triclinic C4H5BrN2O (space group P-1), at 1 gigapascals | rVV10 | volume 10.2 Å³ per atom [lab value: C4H5BrN2O (P-1) at ambient pressure: volume 11.53 Å³/atom (293 K, diffraction)]
AgSbAs (space group P213), at 1 GPa | PBEsol | volume 22.1 Å³ per atom
hexagonal intermetallic TaSn2 (space group P6222) | HSE06 | volume 20.4 Å³ per atom [lab value: TaSn2 (Fddd): volume 22.04 Å³/atom (diffraction)]
YbB12 (space group Fm-3m) | SCAN+rVV10 | volume 8.0 Å³ per atom [lab value: volume 7.98 Å³/atom (110 K, diffraction)]
orthorhombic GeH3Br (space group Cmc21) | rVV10 | volume 16.9 Å³ per atom
tetragonal magnesium silver zirconium selenide MgAg2ZrSe4 (space group I-4) | r2SCAN | volume 27.4 Å³ per atom
monoclinic Al4Te3Se3 (space group Cm) | r2SCAN | volume 30.6 Å³ per atom
triclinic HfNbTaTiC4 (space group P-1), -2.4% equibiaxial strain in (100) | r2SCAN | volume 10.8 Å³ per atom
Pb3Sn3S2Se4 (space group P-3m1) | PBE0 | volume 27.2 Å³ per atom
Pd2InSn (space group P4/mmm) | r2SCAN | volume 18.6 Å³ per atom
tetragonal intermetallic Nb7Sn (space group I4/mmm) | GFN1-xTB (tight binding) | volume 18.4 Å³ per atom
tetragonal intermetallic HfZr4Hg (space group P4/mmm) | LDA | volume 20.9 Å³ per atom
Au2InBi (space group P4/mmm), -2.25% uniaxial strain along [100] | r2SCAN | volume 24.4 Å³ per atom
monoclinic tantalum niobium sulfide TaNbS4 (space group Pc) | r2SCAN+D3(BJ) | volume 19.4 Å³ per atom
hexagonal intermetallic BaPt3Cu2 (space group P6/mmm), -2.4% [0001] uniaxial strain | LDA | volume 17.0 Å³ per atom
LuSeO3F (space group P-1) | SevenNet-l3i5+D3(BJ) (machine-learned potential) (remark: doubtful) | volume 15.7 Å³ per atom
trigonal intermetallic Fe2Co3Ga (space group P-3m1), +3% equibiaxial strain in (0001) | MACE-MPA-0 (machine-learned potential) | volume 12.3 Å³ per atom
NiCr2SnO6 (space group R3) | PBEsol | volume 10.2 Å³ per atom
rhombohedral NaNCO (space group R3m) | LDA | volume 12.9 Å³ per atom [lab value: volume 13.93 Å³/atom (diffraction)]
triclinic C6H4F4Br2P2 (space group P-1), at 3 gigapascals | LDA | volume 12.1 Å³ per atom
rhombohedral HfZr4CN4 (space group R3m), +0.5% [1-100] uniaxial strain | PBEsol | volume 11.9 Å³ per atom
tetragonal intermetallic Nb2MoNi (space group P4/mmm) | SCAN+rVV10 | volume 15.3 Å³ per atom
orthorhombic intermetallic Hf3Fe (space group Pnma) | MACE-MPA-0 (machine-learned potential) | volume 19.5 Å³ per atom
monoclinic CaGe4O9 (space group C2), -1% equibiaxial strain in (010) | PBEsol | volume 12.0 Å³ per atom
orthorhombic zirconium aluminum nitride Zr3AlN (space group Cmcm), -0.8% equibiaxial strain in (010) | PBEsol | volume 16.9 Å³ per atom
HfNi2Si2 (space group I4/mmm), +1.5% uniaxial strain along [100] | vdW-DF2 | volume 14.5 Å³ per atom
Ta3W13 (space group Amm2), +1% uniaxial strain along [010] | PET-MAD-S 1.6 (machine-learned potential) | volume 16.4 Å³ per atom
Mo2Ga3Si (space group Fdd2) | r2SCAN | volume 17.2 Å³ per atom
trigonal Cs6OS2 (space group P-3m1), at 0.5 gigapascals | HSE06 | volume 36.2 Å³ per atom
Ag3LaGa2O6 (space group C2/m), +2% uniaxial strain along [100] | PBEsol | volume 13.9 Å³ per atom
tetragonal strontium gallium selenide Sr3Ga2Se6 (space group I4/mmm) | r2SCAN | volume 27.7 Å³ per atom
cubic indium gallium selenide InGaSe2 (space group Fd-3m) | r2SCAN | volume 23.4 Å³ per atom